DFT results

| compound | symmetry | case | functional | remark | result | experiment |
|---|---|---|---|---|---|---|
| intermetallic Co2Cu5Al | R-3m | -0.75% strain applied along the [0001] axis | DFT (PBEsol) | - | lattice constant a 2.543 Å; lattice constant c 49.11 Å; density 8.380 g/cm³; mean distance to the nearest neighbour 2.504 Å; shortest distance from Cu to its first shell of neighbours 2.490 Å; longest distance from Cu to its first shell of neighbours 2.564 Å | - |
| cesium sodium bromide (CsNaBr2) | P4/nmm | (001)-plane biaxial strain: +0.75% | PET-OMAD-S (machine-learned potential) | - | volume 38 Å³/atom | - |
| strontium gold germanide (SrAuGe3) | I4mm | - | r2SCAN meta-GGA | - | volume 22 Å³/atom | - |
| CoNiAgSb4 | C2/m | +1% biaxial strain in the (010) plane | DFT-LDA | - | density of states within about 0.4 eV of the Fermi level 0.581 states/eV per atom | - |
| intermetallic CoAu5In2Bi2 | P3m1 | P = 1 GPa | BEEF-vdW | - | volume 23 Å³/atom | - |
| PbFe4As10O22 | P-1 | (001)-plane biaxial strain: -1% | r2SCAN+rVV10 | not the ground state | lattice constant a 9.707 Å; lattice constant b 10.25 Å; lattice constant c 11.96 Å; density 4.742 g/cm³; mean distance to the nearest neighbour 1.818 Å; shortest distance from Pb to its first shell of neighbours 2.531 Å | PbFe4As10O22 (P-1): a = 10.41, b = 11.95, c = 9.86 Å (X-ray diffraction, on the paper's own axes); unstrained PbFe4As10O22 (ludlockite, P-1): density 4.4 g/cm³ (measured specific gravity) |
| intermetallic La4PdAg3 | Pmm2 | (001)-plane biaxial strain: +0.75% | HISS+SOC | - | theoretical band gap 0.0 eV | - |
| Zn2HfPbO6 | R3 | - | SevenNet-0 (machine-learned potential) | - | lowest optical phonon at the zone centre (negative if imaginary) 65.83 cm⁻¹ | - |